Calculated properties

PBE gives NaLiTaNbO6 [R3] a volume of 11.7 Å³/atom. MACE-MPA-0 (machine-learned potential) predicts that Au [Fm-3m] has a volume of 18.1 Å³/atom. In experiments on it, the volume is 16.96 Å³/atom (diffraction). PBE+D3(BJ) gives ScNbSe4 [P-6m2] a volume of 22.2 Å³/atom. GFN1-xTB (tight binding) gives Ga4As3P [P-43m] a volume of 23.6 Å³/atom.